Computed values

Compound; Space group; Case; measured; Functional; Remark; Highest Γ-point phonon frequency [cm^-1]
monoclinic Sc₄InAlN₆; C2/m, no. 12; +2% uniaxial strain along [001], other dimensions held; -; GGA-PBE; without LO-TO splitting; 644
trigonal CaGaGeH; P3m1, no. 156; -; -; LDA; without LO-TO splitting; 1240
hexagonal Ru₂B₃; P6₃/mmc, no. 194; -; -; PET-MAD-S 1.6 (machine-learned potential); without LO-TO splitting; 723
tetragonal TlKMnF₄; I4mm, no. 107; -; -; CHGNet 0.3.0+D3(BJ) (machine-learned potential); without LO-TO splitting; 349
Hg3S2Se; P3m1; at 6 GPa; -; GGA-PBE; without LO-TO splitting; 292
anatase (TiO₂); -; -2% uniaxial strain along [001]; unstrained TiO2 (anatase, I41/amd): highest zone-centre phonon = 639 cm⁻¹ (powder, Raman); rigid-ion Morse (force field); without LO-TO splitting; 771
trigonal In₄TeSe₂S; P3m1, no. 156; -; -; PET-OMat-S+D3(BJ) (machine-learned potential); without LO-TO splitting; 252
rhombohedral Mn₄SSeTe₂; R3m, no. 160; -; -; MACE-MPA-0 (machine-learned potential); without LO-TO splitting; 251
GaAlPSb; R3m; +3% biaxial strain in the (10-10) plane; -; PET-OMat-S (machine-learned potential); without LO-TO splitting; 358
B2 AlNi; Pm-3m; +1.5% biaxial strain in the (111) plane; -; PET-MAD-S 1.6 (machine-learned potential); without LO-TO splitting; 307
ZrS₂; -; freestanding sheet, -0.75% uniaxial strain along a shortest lattice vector; -; PET-MAD-S 1.6 (machine-learned potential); without LO-TO splitting; 340
cubic MgLa; Pm3̄m, no. 221; on the lattice of MgY; -; GGA-PBEsol; without LO-TO splitting; 237
trigonal PdPtPI; P3m1, no. 156; -; -; SevenNet-0 (machine-learned potential); without LO-TO splitting; 252
monoclinic Sn₂CO₆; C2, no. 5; -; -; r²SCAN; without LO-TO splitting; 1045
MgSiN2; P3m1; on the lattice of MgGeN2; unstrained MgSiN2 (wurtzite-derived orthorhombic, Pna21): highest zone-centre phonon = 1026 cm⁻¹ (powder, Raman); GGA-PBEsol; without LO-TO splitting; 979
monoclinic GePb₃; P2/m, no. 10; -; -; r²SCAN; without LO-TO splitting; 179